DFT results

At the HSE06@PBE level, α-Si3N4 (space group P31c) (+1% biaxial strain in the (0001) plane) shows a calculated E_gap of 5.93 eV. As measured, unstrained Si3N4 (P31c) has an optical gap of 5.6 eV (powder, diffuse reflectance edge).

At the HSE06@PBE level, rhenium nitride tetrachloride (ReNCl4) (space group I4, No. 79) (+2.4% [001] uniaxial strain, lateral dimensions fixed) shows a calculated E_gap of 2.10 eV.